Simulation summary

- ordered In0.8Al0.2N (space group R3m): r2SCAN+rVV10+SOC volume 14.4 Å³ per atom
- Zn2CdSeTe2 (space group I-4m2): Stillinger-Weber (force field) volume 28.1 Å³ per atom
- Al2Ga2N3As (space group P3m1), ε_biax = +3% in the (0001) plane: DFT-PBEsol volume 13.6 Å³ per atom
- chalcopyrite ZnSnAs2 (space group I-42d), -1% biaxial strain in the (001) plane: DFT-PBEsol volume 24.8 Å³ per atom; vs measured: unstrained ZnSnAs2 (I-42d): volume = 25.04 Å³/atom (diffraction)
- InN (space group F-43m), at 5 GPa: DFT (r2SCAN) volume 15.1 Å³ per atom; vs measured: InN (P63mc) at ambient pressure: volume = 15.39 Å³/atom (diffraction)
- Ga3B2As5 (space group Imm2): hybrid DFT (HSE06) volume 18.8 Å³ per atom
- Ga2ZnSc3 (space group P4/mmm): GAM volume 19.0 Å³ per atom
- ordered GeI1.25Br0.75 (space group Cm): r2SCAN+rVV10 volume 33.5 Å³ per atom